Calculations on the AlSi3C3N(10-10) surface [P3m1] with r2SCAN (remark: may be polar) yield a surface energy σ of 3.19 J m-2.

With r2SCAN, we obtain for AlNp6O12 [R-3] a weighted surface energy γ̄ (Wulff shape) of 0.68 J m-2, a fraction of the Wulff shape covered by the predominant {hkl} family of 86 %, a flatness of the crystal's equilibrium form of 1, an elongation of the Wulff shape of 1.35, a sphericity of the equilibrium crystal shape of 0.83 and an E_form (5 nm NP) of -3.384 eV per atom.

With r2SCAN+rVV10, without spin-orbit coupling, averaged at 300 K, over all directions, we obtain for K4Bi2Si2O7(CO3)2 [R-3m] a direction-averaged hole mass of 3.15 m_0.

Calculations on MgCdHfS4 [Imma] with DD-RSH-CAM with spin-orbit coupling yield a theoretical smallest vertical gap relative to the band gap Eg, both from DD-RSH-CAM of 0.00 eV.

Calculations on ZrTa2Be2C4 [R-3m] with r2SCAN yield a magnetization M of 0.00 μB/atom.

Calculations on Si3CO4 [C2/c] with r2SCAN yield an E_form of -2.30 eV per atom.

With the study of a defect (r2SCAN+rVV10, against HSE06's band edges), we obtain for sodium replacing cadmium in CdInF3 [P4/nmm] a defect formation energy for a midgap Fermi level, minimized over the allowed atomic chemical potentials of 0.10 eV.

With r2SCAN, we obtain for the (120) surface of SrNb2Se4 [P212121] a surface energy σ of 0.84 J m-2.

With r2SCANh, we obtain for Ag24BiO4(PO4)7 [I23] a theoretical band-gap energy of 0.80 eV.

With r2SCAN+rVV10, we obtain for CsSe4S5 [P-1] an energy above the lowest-energy combination of other phases of 81 meV atom⁻¹ and a cohesive energy Ec of 2.89 eV per atom.

Calculations on cadmium tin nitride (CdSnN2) [R-3m] with r2SCAN+rVV10 yield a mean atomic volume of 14.8 A^3/atom.

With r2SCAN+U, we obtain for KLiCu2Si4O12 [C2/m] a weighted surface energy γ̄ (Wulff shape) of 0.54 J m-2, a fraction of the Wulff shape covered by the predominant {hkl} family of 71 %, a flatness of the crystal's equilibrium form of 4.51, an elongation of the Wulff shape of 1.17 and an E_form (5 nm NP) of -2.283 eV per atom.

Calculations on Na2PtSi [I4/mmm] with r2SCAN+rVV10 yield a mean atomic volume of 33.4 A^3/atom.

With PBEsol, we obtain for Hf2N2Te [I4/mmm] a theoretical density of 10.22 g/cm3, an energy above the lowest-energy combination of other phases of 100 meV atom⁻¹ and a total DOS at the Fermi energy of 0.20 per eV per atom.

With r2SCAN+rVV10, we obtain for the cubic cadmium indium sulfide(110) surface (remark: may be polar) a surface energy σ of 0.73 J m-2.

With r2SCAN, we obtain for Li5Mo7N12 [C2/m] a mean atomic volume of 9.5 A^3/atom.

Calculations on Co9ZnGe2 [P63/mmc] with r2SCAN yield a maximum magnetic moment on an individual atom of 1.84 Bohr magnetons, a magnetisation μ0M of 1.24 T, a magnitude of the spin polarisation P at the Fermi energy of 31 % and a min(E_non-FM) − EFM of 34 meV per magnetic atom.

Calculations on half-Heusler yttrium platinum antimonide with r2SCAN yield a mean atomic volume of 23.8 A^3/atom. Measurements on YPtSb (F-43m) find a volume of 23.05 Å³/atom (diffraction).

With r2SCAN+D4, we obtain for NbMoTe4 [Pmn21] a magnetization M of 0.00 μB/atom.

With r2SCAN, we obtain for Sr2MgTeO6 [R-3] a theoretical density of 5.65 g/cm3, an energy above the lowest-energy combination of other phases of -64 meV atom⁻¹ and a cohesive energy Ec of 5.01 eV per atom.

Calculations on NaV2O5 [P-1] with r2SCAN yield a weighted surface energy γ̄ (Wulff shape) of 0.58 J m-2 and a flatness of the crystal's equilibrium form of 1.47.

With r2SCAN, we obtain for V2Ga [P4/nmm] an E_form of -0.10 eV per atom.

With r2SCAN+rVV10, we obtain for CsLi10MgGeSb3S16 [P-1] a G-modulus of 11 GPa and a tensile modulus of 30 GPa.

Calculations on Li4Ca2Cu6As4S13 [I-42m] with HSE06 yield a magnetization M of 0.00 μB/atom.

With r2SCAN, we obtain for Pd4B [Pm] a theoretical band-gap energy of 0.00 eV.

Calculations on Rb6V2O7(O2) [P21] with r2SCAN yield a G-modulus of 12 GPa and a tensile modulus of 31 GPa.

With optB86b-vdW, we obtain for BSCl [P3m1] an interlayer sliding barrier of 0.73 meV/Å^2 and a sliding energy barrier (higher value if there are two interlayer gaps) of 0.73 meV/Å^2.

With r2SCAN+rVV10, we obtain for Zr2N2Po [P21/m] a K0 of 106 GPa.

With HSE06, we obtain for RaHfN2 [R-3m] a theoretical band-gap energy of 0.12 eV.

With PBEsol, we obtain for L12 NbZn3 [Pm-3m] an E_form of -0.18 eV per atom.

With r2SCAN+rVV10, we obtain for NaAcTe2 [R-3m] a theoretical Eg^dir of 2.56 eV.

Calculations on the Mg2CdO3(10-12) surface [P-3m1] with r2SCAN+rVV10 yield a semilocal EA of 2.50 eV and an ionisation potential from a semi-local functional of 5.25 eV.